{"compound": "BiSbS3", "space_group": "C2/m", "system": "on the lattice of BiSbSe3", "method": "DFT (LDA)", "theoretical lowest direct band-gap energy E_dir [eV]": 0.797}
{"compound": "HfZr3C4", "space_group": "Pm-3m", "system": "uniaxial strain ∥ [111]: +2%", "method": "WC", "theoretical band gap [eV]": 0.00}
{"compound": "Co4GeSi3", "space_group": "R3", "system": "under biaxial strain of +2% in the (10-10) plane", "method": "PET-OMat-S+D3(BJ) (machine-learned potential)", "volume [Å³/atom]": 11.1}
{"compound": "Ge2Si5C", "space_group": "Pmm2", "system": "+5.4% shear strain between [010] and [001]", "method": "PBE+rVV10L", "DOS near EF (about ±0.2 eV) [states/eV per atom]": 0.059}
{"compound": "HgSi4", "space_group": "Fmmm", "method": "DFT-PBEsol", "enthalpy of formation [eV atom⁻¹]": 0.28}
{"compound": "InS", "space_group": "P-6m2", "method": "SevenNet-0+D3(BJ) (machine-learned potential)", "lowest optical phonon frequency at Γ (imaginary shown as negative) [cm^-1]": 20.85}
{"compound": "GeSi2O6", "space_group": "C222", "system": "uniaxial strain ∥ [001]: +2%", "method": "DFT-PBE", "remark": "doubtful", "smallest first-neighbour distance of germanium [Å]": 1.761, "longest Ge–X distance (X = first-shell neighbor) [Å]": 1.761}
{"compound": "ScBN2", "space_group": "C2/m", "method": "rVV10", "volume [Å³/atom]": 9.5}
{"compound": "WMo3S7Te", "space_group": "P3m1", "system": "under biaxial strain of -2% in the (0001) plane", "method": "PBE+D3(BJ)", "lattice parameter a [Å]": 3.125, "c lattice constant [Å]": 24.78, "density [g/cm^3]": 6.526, "mean nearest-neighbor separation [Å]": 2.418, "smallest first-neighbour distance of tellurium [Å]": 2.695, "longest Te–X distance (X = first-shell neighbor) [Å]": 2.695}
{"compound": "ZrPdAuIn", "space_group": "P4mm", "method": "DFT (LDA)", "DOS near EF (about ±0.2 eV) [states/eV per atom]": 0.463, "average vF [10⁵ m/s]": 5.182}
{"compound": "tetragonal AgGaS2", "system": "under biaxial strain of -1% in the (001) plane", "expt.": "unstrained AgGaS2 (I-42d): volume = 21.15 Å³/atom (diffraction)", "method": "PET-OMAD-S+D3(BJ) (machine-learned potential)", "volume [Å³/atom]": 20.2}
{"compound": "B2S2Te", "space_group": "I4_1md", "system": "at 4.5 GPa", "method": "DFT-PBE", "mh* (harmonic average over directions) [m_e]": 0.430}
{"compound": "NaCuO", "space_group": "I4/mmm", "system": "-4.5% biaxial strain in the (100) plane", "method": "DFT-PBE", "theoretical lowest direct band-gap energy E_dir [eV]": 1.292}
{"compound": "rocksalt SnS", "expt.": "volume = 24.39 Å³/atom (diffraction)", "method": "DFT-PBEsol", "volume [Å³/atom]": 23.7}
{"compound": "Ni3Sn2Sb2", "space_group": "Cm", "method": "PET-OMat-S (machine-learned potential)", "volume [Å³/atom]": 18.5}
{"compound": "hexagonal MoP", "method": "LAK", "enthalpy of formation [eV atom⁻¹]": -0.64}
{"compound": "PdNi2", "space_group": "I4/mmm", "system": "spin-unpolarized", "method": "WC", "remark": "doubtful", "DOS near EF (about ±0.4 eV) [states/eV per atom]": 2.049}
{"compound": "VAl2O4F", "space_group": "P32", "method": "DFT (r2SCAN)", "magnetization M [Bohr magnetons per atom]": 0.25}
{"compound": "Sn3SiO8", "space_group": "R-3", "system": "under biaxial strain of +0.5% in the (0001) plane", "method": "optB88-vdW", "conduction-band effective mass [m_e]": 0.12}
{"compound": "GeSSe", "system": "sheet, -1.5% in-plane biaxial strain", "method": "PBE+D3(BJ)", "E_strained − E_unstrained [meV/atom]": 5.759, "average in-plane stress σ2D (+ tensile, − compressive) [N/m]": -1.316}
{"compound": "MoSSe", "space_group": "P-6m2", "system": "uniaxial strain ∥ [0001]: -0.5%", "expt.": "MoSSe (P3m1): optical gap = 1.68 eV (film, 1 layer, photoluminescence)", "method": "GW (G0W0 from PBE)", "theoretical band gap [eV]": 1.05}
{"compound": "Na2TiWO6", "space_group": "P4/mmm", "method": "PET-MAD-S 1.6 (machine-learned potential)", "elastic stiffness constant C44 [GPa]": 70.61, "Hill-averaged Poisson ratio": 0.256, "longitudinal sound velocity vl (polycrystalline) [km/s]": 7.583, "transverse sound velocity vt of the polycrystalline aggregate [km/s]": 4.341, "Debye temperature derived from elastic moduli [K]": 636.0}
{"compound": "Mn3CuZn4", "space_group": "Im-3m", "method": "DFT-PBEsol", "DOS near EF (about ±0.4 eV) [states/eV per atom]": 0.545, "largest single-site spin moment (m_max) [μB]": 3.264}
{"compound": "ZnVO2S", "space_group": "P4/mmm", "method": "DFT-PBE", "magnetization M [Bohr magnetons per atom]": 0.14}